{"formula": "antifluorite Li₂O", "case": "biaxial ε∥ = -1%, (001) plane", "measured": "unstrained Li2O (Fm-3m): volume 8.23 Å³/atom (diffraction)", "xc": "PBE", "volume [Å³ per atom]": 8.4}